We ran HSE06 on BaPdBiO6 (P312) (on the lattice of BaPdSbO6) and found that its density of states within about 0.2 eV of the Fermi energy is 0.616 states/eV per atom.
We ran PBEsol on Au₂Pt (Immm, no. 71) (remark: without LO-TO splitting) and found that its highest optical phonon frequency at Γ is 143 cm⁻¹.
We ran optB88-vdW on ScCuZn₂ (Fm-3m, no. 225) (remark: doubtful: it includes the strain energy of another functional's geometry) and found that its E_form is -0.29 eV per atom.
When K₂SnHfTe₄ (P2/m, no. 10) is calculated with r2SCAN, the highest Γ-point phonon frequency of the simulation cell is 147.5 cm⁻¹.
When Sr₂PtO₄ (Imma, no. 74) (in the Ca₂PtO₄ lattice) is calculated with r2SCAN, the calculated smallest direct gap is 1.684 eV.
We ran DD-RSH-CAM on Al₃P₂As (I-4m2, no. 119) (pressure: 3 GPa) and found that its calculated smallest direct gap is 2.660 eV.
When V₃GaC₂ (P6₃/mmc, no. 194) is calculated with r2SCAN, the E_form is -0.64 eV per atom.
We ran HSE06 on Be3ZnSe4 (P-43m) and found that its wavenumber of the lowest-lying optical phonon at the Brillouin zone centre (negative if imaginary) is 106.7 cm⁻¹.
We ran optB86b-vdW on ZrHfSe4 (C2/m) (remark: doubtful: it includes the strain energy of another functional's geometry) and found that its E_form is -1.36 eV per atom.
We ran r²SCAN+rVV10 on Cd₃GeI₈ (R-3m, no. 166) ((0001) biaxial strain, ε = +1%) and found that its mean atomic volume is 36.4 Å3/atom.
We ran HSE06 on In3Ga2P4As (Imm2) (-1.5% biaxial strain in the (001) plane, other dimensions held) and found that its wavenumber of the lowest-lying optical phonon at the Brillouin zone centre (negative if imaginary) is 52.87 cm⁻¹.
When Cu₃AgSi₂Se₆ (P1, no. 1) is calculated with PET-OMat-S (machine-learned potential), the compression modulus is 59 GPa.
When PdCoO₂ delafossite (ε_biax = +2.4% in the (0001) plane, all other strains zero) is calculated with HSE06, the density of states within about 0.2 eV of the Fermi energy is 0.082 states/eV per atom, the total energy per atom referenced to zero strain is 16.85 meV per atom and the direction-averaged in-plane stress σ_ip (positive for tension) is 10.48 GPa.
When Ta₂C (P-31m, no. 162) is calculated with rSCAN, the mean atomic volume is 13.8 Å3/atom. In the lab, Ta2C (P-3m1) shows a volume of 13.77 Å³/atom (293 K, diffraction).
We ran HSE06 on AgTlGeH6 (P312) and found that its density of states within about 0.2 eV of the Fermi energy is 0.038 states/eV per atom, its elastic constant C11 is 14.74 GPa, its elastic constant C12 is 56.86 GPa, its elastic constant C13 is 14.59 GPa, its elastic constant C33 is 24.37 GPa and its elastic constant C44 is 7.00 GPa.
When GdRbO₂ (R-3m, no. 166) is calculated with r2SCAN, the E_form is -2.61 eV per atom.
We ran PBEsol on IrSn₂ (I4/mcm, no. 140) and found that its calculated E_g is 0.00 eV. Experimentally, IrSn2 (Fm-3m) has a band gap of 0 eV (a metal, no gap).
We ran LDA on SrLi₂Al₃ (P6/mmm, no. 191) and found that its density of states within about 0.2 eV of the Fermi energy is 0.404 states/eV per atom.
We ran HSE06+D3(BJ) on Ga₅N₄ (R-3m, no. 166) and found that its mean atomic volume is 10.0 Å3/atom.
We ran AM05 on MgHg₃Se₃Te (P3m1, no. 156) and found that its shear modulus (VRH average) is 12.75 GPa, its VRH Young's modulus is 35.06 GPa, its elastic constant C11 is 66.66 GPa, its elastic constant C12 is 41.42 GPa, its elastic constant C13 is 33.93 GPa and its elastic constant C33 is 67.47 GPa.
We ran HSE06 on NaPbTlBr₆ (P312, no. 149) and found that its compression modulus is 14 GPa.
When LiNa₂SbSeS₃ (Cm, no. 8) is calculated with GW (G₀W₀@r²SCAN), the calculated E_g is 3.44 eV.
We ran PBEsol on Li₂TlBiO₄ (I-42m, no. 121) and found that its wavenumber of the lowest-lying optical phonon at the Brillouin zone centre (negative if imaginary) is 95.02 cm⁻¹, its ⟨ε_∞⟩ is 7.277, its polarization-averaged long-wavelength refractive index is 2.698 and its double refraction (n_e − n_o) is -0.234.
When TaGe (P2₁3, no. 198) is calculated with HSE06, the mean atomic volume is 16.6 Å3/atom.